GGA-PBEsol predicts that GeSi2N4 (Cc) (-3% strain along the [001] axis, no transverse cell relaxation) has a me* of 0.77 m₀.
PBE+U gives Gd2NiAsP (P63/mmc) a net spin moment of 2.8 μ_B/atom.
In the lab, BiFeO3 (R3c) shows a volume of 12.47 Å³/atom (295 K, diffraction). GGA-PBEsol gives R-phase bismuth iron oxide a V/N of 12 Å3/atom.
GGA-PBE gives hafnium(II) hydride (I4/mmm) (lattice parameters set to TiH2 values) a mean density of states in a window of roughly ±0.2 eV centred on EF of 0.233 states/eV per atom.
r²SCAN gives TiTaN2 (R-3m) a mean density of states in a window of roughly ±0.2 eV centred on EF of 0.412 states/eV per atom and a Fermi velocity averaged over the Fermi surface of 8.182 10⁵ m/s.
LDA gives TiNbN2 (C2/m) an E_f of -1.8 eV per atom.
SevenNet-l3i5 (machine-learned potential) gives EuRhPdAl9 (P-6m2) a V/N of 19 Å3/atom.
PET-OMat-S (machine-learned potential) predicts that MnFe2Ni9 (P4/mmm) (+0.8% equibiaxial strain in (001)) has a ΔE vs. the undeformed cell of 0.980 meV atom⁻¹ and a direction-averaged in-plane stress σip (positive for tension) of 1.732 GPa.
GGA-PBE gives In2GaAsSb2 (Imm2) an E_f of -0.2 eV per atom.
GGA-PBE predicts that orthorhombic lanthanum indium oxide (Pnma) has a directionally averaged hole effective mass (harmonic mean) of 1.127 m₀.
B3LYP gives In2PSb (P3m1) (+1.5% uniaxial strain along [0001], other dimensions held) (remark: doubtful: the k-mesh, or the interpolation on it, may be too coarse) a theoretical min. direct gap of 0.529 eV.
EAM (force field) gives TiMo (Cmmm) ([010] axis strained uniaxially by +0.5%) (remark: doubtful: it relaxed to a cell whose proportions differ from the given one's by over 8%; without LO-TO splitting) a maximum zone-center phonon frequency (no LO-TO splitting) of 293 cm⁻¹.